Simulation summary

1. IrPd [P4/mmm]: PW91 density of states within about 0.4 eV of the Fermi energy 1.276 states/eV per atom
2. SnPb₂S₂Se [I4/mmm, No. 139]: DFT (LDA) average volume per atom 24.8 Å^3/atom
3. PbTe [Fm-3m, No. 225], fixed BaTe cell: rev-vdW-DF2 bulk modulus K 14 GPa; vs lab value: unstrained PbTe (cubic, Fm-3m): bulk modulus = 41 GPa (293 K, polycrystal average from single-crystal data)
4. Mo₂Nb [I4/mmm, No. 139]: DFT-PBE bulk modulus K 229 GPa
5. 1T-SnS₂, at 1.5 GPa: PBE+D3(BJ) elastic stiffness constant C33 48.06 GPa, elastic stiffness constant C44 16.74 GPa, Hill-averaged Poisson ratio 0.258; vs lab value: SnS2 (2H (also labelled 1T), trigonal berndtite, P-3m1) at ambient pressure: C33 = 39 GPa (single crystal, 295 K, rho*v_L^2 from time-domain Brillouin scattering velocity)
6. MoTi [Pm-3m, No. 221]: DFT (LDA) average volume per atom 14.9 Å^3/atom
7. AlHfCN [P3m1, No. 156]: r2SCAN+D3(BJ)-ATM formation energy -0.52 eV atom⁻¹
8. gamma AlTi, biaxial ε∥ = -1.5%, (001) plane: DFT (r2SCAN) density of states within about 0.2 eV of the Fermi energy 0.803 states/eV per atom, mean magnitude of the group velocity on the Fermi surface 4.083 10⁵ m/s, direction-averaged Drude plasma frequency 5.124 eV, intraband plasma energy for polarisation parallel to the basal plane 5.351 eV, Drude plasma energy ħω_p along the c axis 4.639 eV, direction-averaged ρλ 8.877 10⁻¹⁶ Ω m²